DFT results

Compound & Symmetry & System & Method & Remark & Result & observed \\
\hline
Al4S4TeSe & Imm2 & - & r²SCAN & - & volume 25.2 Å³/atom & - \\
Sc2PdAuAg2 & Amm2, no. 38 & - & DFT-LDA & doubtful: it includes the strain energy of another functional's geometry & ScAuAg–ScPdAg mixing energy (I4mm endmembers as reference) -3.378 meV/atom & - \\
Ga4N3As & P3m1 & -1.5% biaxial strain in the (10-10) plane & GGA-PBEsol & - & volume 13.5 Å³/atom & - \\
Y2AsN & P4/mmm, no. 123 & P = 5 GPa & r2SCAN+rVV10 & - & volume 19.0 Å³/atom & - \\
Nb2VB4 & Immm, no. 71 & - & SOGGA & - & volume 9.7 Å³/atom & - \\
Y2Ti2SiGe & Imma & - & GGA-PBEsol & - & volume 20.1 Å³/atom & - \\
CsKCa2Sb2 & P4mm, no. 99 & - & GGA-PBEsol & - & static dielectric constant 12.9 & - \\
Ni2B & I4/mcm, no. 140 & (001) plane strained biaxially by +2%, remaining dimensions unchanged & LAK & - & electronic DOS in a window of about ±0.2 eV centered on the Fermi energy 0.635 states/eV per atom & - \\
Sr6AlFeO2 & Fm-3m, no. 225 & uniaxially strained by -1.5% along [111], zero transverse strain & DFT-LDA & - & electronic DOS in a window of about ±0.2 eV centered on the Fermi energy 1.223 states/eV per atom; spin polarisation in the vicinity of the Fermi level -53.79 %; largest atomic spin magnetic moment 2.760 Bohr magnetons & - \\
TiTaSi & I4/mmm, no. 139 & - & r²SCAN & - & volume 16.5 Å³/atom & - \\
Ag2InAlS2Se2 & C2, no. 5 & - & PET-OMat-S (machine-learned potential) & - & G_VRH 16.73 GPa; VRH Young's modulus 45.24 GPa; ν_H 0.352; polycrystalline longitudinal sound velocity 3.914 km s⁻¹; transverse wave speed c_T in a polycrystalline solid 1.869 km s⁻¹; θ_D from elastic constants 213.7 K & - \\
LaO & Fm-3m, no. 225 & - & HSEsol & - & theoretical E_gap 0.00 eV & band gap = 0 eV (NaCl type, metallic, no gap) \\
Pb4CdSTe4 & R-3m, no. 166 & - & PET-OMat-S (machine-learned potential) & - & volume 32.3 Å³/atom & - \\
AgAu2TeSe3Cl & Cm, no. 8 & - & GGA-PBEsol & doubtful & direction-averaged optical dielectric constant 13.65; directionally averaged long-wavelength refractive index 3.694 & - \\
Hf2Ge & I4/mcm, no. 140 & - & GGA-PBEsol & - & electronic DOS in a window of about ±0.2 eV centered on the Fermi energy 0.407 states/eV per atom & - \\
LuNiSiN & P4/nmm & - & GGA-PBEsol & - & compression modulus 170 GPa & - \\
In5GaAs2Sb4 & P3m1, no. 156 & - & r²SCAN & - & ΔH_f -0.24 eV/atom & - \\
cubic spinel Zn2GeO4 & Fd-3m, no. 227 & - & PET-MAD-S 1.6 (machine-learned potential) & - & volume 10.3 Å³/atom & Zn2GeO4 (R-3): volume = 13.41 Å³/atom (diffraction) \\
Ba2AlNbO6 & Fm-3m, no. 225 & uniaxial strain ∥ [111]: +1% & MACE-MPA-0 (machine-learned potential) & - & volume 13.1 Å³/atom & - \\
MgTaAu2 & Pmmm, no. 47 & - & HSE03+SOC & - & theoretical E_gap 0.00 eV & - \\
NaGaP2Se3S3 & P1, no. 1 & - & PET-OMat-S+D3(BJ) (machine-learned potential) & - & volume 22.4 Å³/atom & - \\
Sn2GeSSe5 & P3m1, no. 156 & [11-20]–[1-100] shear strain: +3.6% & HSE06+D3(BJ) & - & theoretical E_gap 0.52 eV & - \\
Al5N2P3 & R3m, no. 160 & - & r²SCAN & without LO-TO splitting & highest phonon wavenumber at q = 0 (without LO–TO splitting) 750 cm-1 & - \\
Li2CrOCl5 & Cm, no. 8 & - & HSE & - & lowest Γ-point phonon frequency excluding acoustic modes (imaginary reported as negative) 40.28 cm-1 & - \\